Calculated properties

1. ZnHfSi (space group Pnma), (001) surface: DFT (r2SCAN) WF 4.4 eV
2. Sc$_{7}$GaAs$_{8}$O$_{32}$ (space group Cmm2), nonmagnetic calculation: DFT (r2SCAN) volume per atom 11 Å3/atom
3. Bi$_{2}$NiLa$_{5}$ (space group Pnma): DFT (r2SCAN) formation energy -0.8 eV/atom
4. AuNa$_{2}$KO$_{2}$ (space group Pnnm), (001) surface: DFT (r2SCAN) specific surface energy 0.6 J/m2
5. Rh$_{2}$LiO$_{4}$ (space group Pmn2$_{1}$): DFT (r2SCAN) (remark: the magnetic order is undecided) largest site-resolved magnetic moment 0.26 μB, magnetization 0.14 T, magnitude of the spin polarisation P at the Fermi energy 52 %, energy of the lowest non-ferromagnetic order relative to the ferromagnetic state 3 meV per magnetic atom
6. TaCrN$_{2}$ (space group P6$_{3}$/mmc): DFT (r2SCAN) volume per atom 10 Å3/atom
7. NbTeSeI$_{2}$ (space group C2/m), H interstitial defect: the study of a defect (r2SCAN+rVV10, against HSE06's band edges) ΔE$_{f}$ of the defect at midgap under optimal growth conditions for its formation 1.65 eV
8. AlGeS$_{3}$ (space group R-3): r2SCAN+rVV10 modulus of elasticity in shear 27 GPa, Young's modulus of elasticity 66 GPa
9. Hf$_{12}$O$_{23}$ (space group P1), (001) surface: DFT (r2SCAN) specific surface energy 1.4 J/m2
10. B$_{3}$AsP$_{2}$ (space group Cmc2$_{1}$): HSE06+D3 theoretical VBM–CBM gap 1.7 eV
11. Ta$_{5}$BiAg$_{6}$Cs$_{12}$Te$_{24}$ (space group F222), neutral missing Ag atom: r2SCAN+rVV10 total magnetic moment difference (cell with one vacancy minus perfect cell) 1 μB
12. Co2TaN3 (space group Cmc21): DFT (r2SCAN) largest site-resolved magnetic moment 2.13 μB, magnetization 0.00 T, energy of the lowest non-ferromagnetic order relative to the ferromagnetic state -149.4 meV per magnetic atom
13. monoclinic lanthanum dititanate, neutral missing O atom, O-rich limit: DFT (r2SCAN) energy of formation 5.9 eV
14. Rh$_{3}$Mg$_{2}$Sc (space group P-3m1): DFT (r2SCAN) bulk elastic modulus 136 GPa
15. Ba2BiTaO6 (space group R-3): HSEsol magnetic moment per atom 0.0 μB/atom
16. Ge$_{7}$SbTe$_{6}$ (space group R-3): r2SCAN+rVV10 volume per atom 28 Å3/atom
17. LiPtIn2 (space group Fm-3m): r2SCAN+rVV10 theoretical VBM–CBM gap 0.0 eV
18. V$_{9}$RhCr$_{2}$Mg$_{6}$O$_{24}$ (space group P-1): r2SCAN+U modulus of elasticity in shear 67 GPa, Young's modulus of elasticity 180 GPa
19. Rh$_{2}$Mg$_{2}$Sc (space group I4/mmm): DFT (r2SCAN) crystallographic density D$_{x}$ 5.93 g/cc, energy relative to competing phases 4 meV atom⁻¹, crystal binding energy relative to isolated atoms 4.36 eV/atom, DOS(E$_{F}$) 0.35 per eV per atom
20. CuBiO$_{2}$ (space group P2$_{1}$/m), (001) surface, slab: large: the study of adsorption in HSE06+D4 (starting from r2SCAN's structures) adsorption energy E$_{ads}$ of CO calculated using HSE06 with the D4 dispersion correction -0.23 eV
21. alpha-bismuth(III) telluride, neutral missing Bi atom, Bi-rich limit: r2SCAN+rVV10 energy of formation 2.2 eV
22. TiTl$_{2}$F$_{6}$ (space group P6$_{3}$mc): DFT (r2SCAN) formation energy -3.0 eV/atom
23. Ir$_{3}$Ba$_{2}$Ge$_{3}$ (space group P6$_{3}$/mcm): r2SCAN+rVV10 bulk elastic modulus 85 GPa
24. Tb$_{4}$Gd$_{3}$CaN$_{8}$ (space group R-3m): DFT (r2SCAN) formation energy -1.7 eV/atom
25. Se$_{2}$S$_{7}$ (space group P3$_{1}$): r2SCAN+rVV10 magnetic moment per atom 0.0 μB/atom
26. AgBa$_{18}$N$_{6}$F$_{17}$ (space group P1): a fit to the RPA's screening (on r2SCAN's bands) inverse screening radius 1.21 Å⁻¹
27. BeW$_{4}$B$_{4}$ (space group Cmcm), (151) surface: DFT (r2SCAN) WF 4.8 eV
28. AlPoI (space group P2$_{1}$/c): hybrid DFT (HSE06) theoretical VBM–CBM gap 2.9 eV
29. SnAl$_{2}$Si$_{2}$O$_{8}$ (space group P-3): hybrid DFT (HSE06) theoretical minimum direct band gap 5.01 eV
30. Ni$_{9}$SiB$_{2}$ (space group Pnma): DFT (r2SCAN) formation energy -0.2 eV/atom
31. TiSr$_{2}$GeO$_{6}$ (space group P4/mmm): r2SCAN+rVV10 theoretical VBM–CBM gap 2.2 eV
32. elemental silver (Ag) (space group P-3m1): DFT (LDA) volume per atom 17 Å3/atom [lab value: Ag (Fm-3m): volume 17.06 Å³/atom (diffraction)]